First-principles data

matlockite-type BaFCl [P4/nmm] was studied in mBJ, where its calculated width of the largest electronic gap close to E_F equals 7.048 eV and its calculated HOMO-LUMO gap equals 7.048 eV. Within HSEsol, ordered Sn0.5Ge0.25Si0.25O2 [P2/m] is found to have a calculated width of the largest electronic gap close to E_F of 3.276 eV and a calculated HOMO-LUMO gap of 3.276 eV. ordered Mg0.5Zn0.5O [P-4m2] was studied in WC, where its calculated width of the largest electronic gap close to E_F equals 1.895 eV and its calculated HOMO-LUMO gap equals 1.895 eV. As measured, Mg0.5Zn0.5O (alloy) has a band gap of 4.5 eV (film, metastable solid solution). P substituting for Se (next to 1 Cd and 3 Mg) in MgCdSe2 [P3m1] (12.5% P) was studied in DFT (PBEsol) (remark: doubtful: the moment doesn't fit the electron count, so bands are partly filled on this k-mesh), where its calculated width of the largest electronic gap close to E_F equals 1.232 eV and its calculated HOMO-LUMO gap equals 0.000 eV. GaAl3N4 [Pm] was studied in mBJ, where its calculated width of the largest electronic gap close to E_F equals 4.560 eV and its calculated HOMO-LUMO gap equals 4.560 eV. Experiment gives Al0.75Ga0.25N (alloy, wurtzite, P63mc) a band gap of 5.25 eV (film, 300 K, deep-UV photoluminescence). ordered W0.5Mo0.5SSe [P3m1] was studied in DFT (r2SCAN), where its calculated width of the largest electronic gap close to E_F equals 0.829 eV and its calculated HOMO-LUMO gap equals 0.829 eV. Experimentally, W0.5Mo0.5SSe (alloy, P63/mmc) has an optical gap of 1.74 eV (nanostructure, UV-Vis absorbance). A neutral phosphorus antisite on the selenium site (4-fold site) in NaPSe2 [C2/m] (32-atom cell) was studied in SCAN, where its calculated width of the largest electronic gap close to E_F equals 0.559 eV and its calculated HOMO-LUMO gap equals 0.559 eV. ordered Cd0.2Zn0.8Te [Cm] was studied in HSE06@PBE, where its calculated width of the largest electronic gap close to E_F equals 1.790 eV and its calculated HOMO-LUMO gap equals 1.790 eV. Within HSE06@PBE, a neutral selenium antisite on the magnesium site in MgZn2S2Se [P3m1] (under +1.5% of biaxial strain in the (0001) plane (on the ordered crystal's own axes), 24-atom cell) is found to have a calculated width of the largest electronic gap close to E_F of 1.835 eV and a calculated HOMO-LUMO gap of 1.835 eV. Within DFT (PBE), GeSi7 [Pm] is found to have a calculated width of the largest electronic gap close to E_F of 0.344 eV and a calculated HOMO-LUMO gap of 0.344 eV. Within optB88-vdW, antimony incorporated on the silicon sublattice (site 5 of 5) in ordered Ge0.5Si2.5N4 [Pm] (20% Sb) (remark: doubtful: the moment doesn't fit the electron count, so bands are partly filled on this k-mesh) is found to have a calculated width of the largest electronic gap close to E_F of 0.811 eV and a calculated HOMO-LUMO gap of 0.000 eV. A neutral selenium antisite on the tellurium site (site 1 of 6) in Te11Se [P1] (36-atom cell) was studied in HSE03, where its calculated width of the largest electronic gap close to E_F equals 0.802 eV and its calculated HOMO-LUMO gap equals 0.802 eV. Within DFT (LDA), tellurium incorporated on the sulfur sublattice in Tl3SbS3 [R3m] (1 in 12) is found to have a calculated width of the largest electronic gap close to E_F of 1.161 eV and a calculated HOMO-LUMO gap of 1.161 eV. As measured, undoped Tl3SbS3 (R3m) has a band gap of 1.78 eV (optical spectroscopy). A neutral aluminum monovacancy in ordered AlP0.5As0.5 [P-4m2] (32-atom cell) was studied in RPBE (remark: doubtful: the moment doesn't fit the electron count, so bands are partly filled on this k-mesh), where its calculated width of the largest electronic gap close to E_F equals 0.913 eV and its calculated HOMO-LUMO gap equals 0.000 eV. Aluminum incorporated on the germanium sublattice in GeSi5 [P2/m] (1 in 4) was studied in optB86b-vdW, where its calculated width of the largest electronic gap close to E_F equals 0.350 eV and its calculated HOMO-LUMO gap equals 0.000 eV. A neutral titanium monovacancy in tetragonal SrTiO3 (30-atom cell) was studied in DFT (LDA) (remark: doubtful: the moment doesn't fit the electron count, so bands are partly filled on this k-mesh), where its calculated width of the largest electronic gap close to E_F equals 1.592 eV and its calculated HOMO-LUMO gap equals 0.000 eV. Experimentally, undoped SrTiO3 (perovskite, I4/mcm) has a band gap of 3.26 eV (single crystal, 3 K, optical absorption). Within DFT (PBEsol), a neutral indium monovacancy in ordered ScIn0.5Ga0.5O3 [R3] (40-atom cell) is found to have a calculated width of the largest electronic gap close to E_F of 3.167 eV and a calculated HOMO-LUMO gap of 0.000 eV. Within WC, a neutral Ca vacancy in calcite CaCO3 [R-3c] (40-atom cell) is found to have a calculated width of the largest electronic gap close to E_F of 5.033 eV and a calculated HOMO-LUMO gap of 0.000 eV. Within hybrid DFT (HSE06), gallium incorporated on the indium sublattice in chalcopyrite CuInSe2 (1 in 8) is found to have a calculated width of the largest electronic gap close to E_F of 0.854 eV and a calculated HOMO-LUMO gap of 0.854 eV. Experiment gives undoped CuInSe2 (chalcopyrite, I-42d) a band gap of 1.0 eV (direct). Sb substituting for Si in alpha-cristobalite SiO2 [P41212] (25% Sb) was studied in PBE0@PBE, where its calculated width of the largest electronic gap close to E_F equals 3.317 eV, its calculated HOMO-LUMO gap equals 2.348 eV, its net magnetic moment of the simulation cell (spin only) equals 1 μB and its highest spin moment of any atom equals 0.197 μB. Measurements on undoped SiO2 (α-quartz, P3121) find a band gap of 8.9 eV. Boron incorporated on the silicon sublattice in GeSi2O6 [C2] (25% B) was studied in DFT (PBEsol), where its calculated width of the largest electronic gap close to E_F equals 4.344 eV and its calculated HOMO-LUMO gap equals 0.074 eV. A neutral S-on-Se antisite in Sr4Se3S [Pm-3m] (32-atom cell) was studied in PBE0@PBE, where its calculated width of the largest electronic gap close to E_F equals 3.962 eV and its calculated HOMO-LUMO gap equals 3.962 eV. Silicon incorporated on the indium sublattice (site 1 of 2) in ordered In0.5Ga0.25Al0.25P [Cm] (under -2% of biaxial strain in the (001) plane (on the ordered crystal's own axes), 12.5% Si) was studied in r2SCAN+D3(BJ)-ATM, where its calculated width of the largest electronic gap close to E_F equals 1.624 eV and its calculated HOMO-LUMO gap equals 0.000 eV. When undoped In0.5Ga0.25Al0.25P (alloy, F-43m) is measured, the band gap is 2.25 eV (disordered alloy, at direct-indirect crossover composition). Within hybrid DFT (HSE06), La3CuGeSe7 [P63] (remark: doubtful: the step to a band edge, which was taken from another method's bands, may not hold here) is found to have a calculated width of the largest electronic gap close to E_F of 2.153 eV and a calculated HOMO-LUMO gap of 2.153 eV. When it is measured, the band gap is 2.0 eV (hexagonal, approximate value).